At the r2SCAN+rVV10 level, GaSb [P42/mnm] shows a mn* parallel to the (001) plane of 0.16 m0 and an electron effective mass along [001] of 0.34 m0. Experiment gives GaSb (F-43m) an electron mass of 0.039 m_e. Experiment gives GaSb (cubic (Td), F-43m) an electron mass of 0.042 m_e (single crystal).
At the r2SCAN meta-GGA level, CsLaCdO3 [P21/m] shows a conduction-band effective mass of 0.67 m0.
According to r2SCAN meta-GGA, CaIrGe3 [I4mm] has a ρλ along the worst axis of 23.5 ×10⁻¹⁶ Ω m².
At the r2SCAN+rVV10 level, Tl4PoO [P21/m] shows a calculated E_gap with SO coupling of 0.00 eV.